Calculated properties

Calculations on ordered Zr0.5Ti0.5Au4 in P4/m with HSE06 yield a calculated VBM–CBM gap of 0.0 eV. In experiments on unstrained Cd0.75Zn0.25O (alloy, Fm-3m), the optical gap is 2.8 eV. With PBEsol, we obtain for ordered Cd0.75Zn0.25O in P-43m ((110) in-plane biaxial strain of +1%, no out-of-plane cell relaxation) a calculated VBM–CBM gap of 0.0 eV. Calculations on As2 O6 Sr1 in C2/m (using the SrV2O6 cell parameters) with r²SCAN+D3(BJ)-ATM yield a calculated VBM–CBM gap of 2.6 eV. With LDA+U, we obtain for Al2 Cd2 Se3 Te2 in P-3m1 a calculated VBM–CBM gap of 0.8 eV. Calculations on As1 Cd1 P1 Sn1 in I212121 ((100) in-plane biaxial strain of +2%, no out-of-plane cell relaxation) with N12 yield a calculated VBM–CBM gap of 0.0 eV. Experimentally, Ga2S3 (monoclinic, Cc) has a band gap of 3.05 eV (single crystal, 300 K, thermoreflectance). Calculations on Ga2S3 in R-3 with HSE06 yield a calculated VBM–CBM gap of 1.3 eV. Calculations on Ge1 Si2 in P-3m1 (P = 0.5 GPa) with GFN1-xTB (tight binding) yield a calculated VBM–CBM gap of 0.4 eV. Experimentally, Ga0.75Al0.25N (alloy) has an optical gap of 4.2 eV (film, nanostructure, 10 K, approximate absorption edge, waveguide layer in GaN quantum dot heterostructure, photoluminescence excitation). Calculations on ordered Ga0.75Al0.25N in P3m1 ((0001) in-plane biaxial strain of +2.4%, no out-of-plane cell relaxation) with HSE06 yield a calculated VBM–CBM gap of 3.3 eV. Calculations on Ba2 O6 Pt1 Ti1 in Fm-3m (using the Ba2ZrPtO6 cell parameters) with M05 yield a calculated VBM–CBM gap of 3.4 eV. In experiments on N2 O1 Ta1 Y1 (alloy, Pnma), the band gap is 2.1 eV (diffuse reflectance). Calculations on N2 O1 Ta1 Y1 in Pmc21 with rSCAN yield a calculated VBM–CBM gap of 1.8 eV. With HSE06, we obtain for ordered GaP0.5Sb0.5 in I-42d a calculated VBM–CBM gap of 1.6 eV. Calculations on F3 Hg1 In1 in Pm-3m with GW (G0W0 from r²SCAN) yield a calculated VBM–CBM gap of 3.6 eV. Calculations on Mg1 Sb1 Sr1 in I4/mmm (using the CaMgSb cell parameters) with r²SCAN yield a calculated VBM–CBM gap of 0.0 eV. With HSE06, we obtain for CaAlIn5 in P4/mmm a calculated VBM–CBM gap of 0.0 eV. Calculations on Al6 Ba1 Cu1 in P4/mmm with BLYP yield a calculated VBM–CBM gap of 0.0 eV. Calculations on RbGaBiH in P3m1 with PBEsol yield a calculated VBM–CBM gap of 0.0 eV.